According to vdW-DF2, hcp Fe has a volume of 10.8 Å³ per atom. Experiment gives Fe (Im-3m) a volume of 11.78 Å³/atom (diffraction).

At the PBEsol level, HfPt2Cu (P4/mmm) shows a volume of 15.3 Å³ per atom.